Task: estimate the DFT (LDA) result for NiMnP (P6̄2m, No. 189) (-1.2% (0001) biaxial strain).
Answer: magnetization M 0.6 μB per atom

Q: What does PET-MAD-S 1.6+D3(BJ) (machine-learned potential) give for TaAlO₄ (C2/m, No. 12) (-0.75% (001) biaxial strain)?
A: The average volume per atom is 12 Å³/atom.
As measured, unstrained TaAlO4 (C2/m) has a volume of 11.73 Å³/atom (diffraction).

Q: What does optB88-vdW give for MoTiGe₂ (P6̄m2, No. 187) (+1.6% (0001) biaxial strain)?
A: The N(E) within ~0.2 eV of E_F is 0.734 states/eV per atom, the mean carrier speed at the Fermi energy is 3.259 10⁵ m/s, the total energy per atom referenced to zero strain is 2.823 meV per atom and the ⟨σ_∥⟩ (tension positive) is 1.437 GPa.

Q: What does DFT-PBE give for GaScLa₂O₆ (Fm3̄m, No. 225) (remark: doubtful)?
A: The orientationally averaged effective hole mass (harmonic average) is 0.954 mₑ.

Q: What does DFT-PBE give for FeHfSe (F4̄3m, No. 216) (uniaxially strained by +1.2% along [111])?
A: The computed bandgap is 0.0 eV.

Q: What does DFT (LDA) give for Pd₂PbO₃ (Cmmm, No. 65)?
A: The computed bandgap is 0.0 eV.

Task: estimate the DFT-PBE result for HfZnCu₂O₄ (P3̄m1, No. 164).
Answer: crystallographic density D_x 6.919 g/cc, average nearest-neighbor distance 1.903 angstrom, unit cell dimension a 3.235 angstrom, unit-cell parameter c 11.52 angstrom and average of the 6 shortest interatomic distances from the Zn site 2.136 angstrom

Q: What does rev-vdW-DF2 give for MnBr₂ (C2/m, No. 12) (P = 1.5 GPa)?
A: The maximum first-shell bond length around bromine is 2.662 angstrom and the volumetric change is -5.711 %.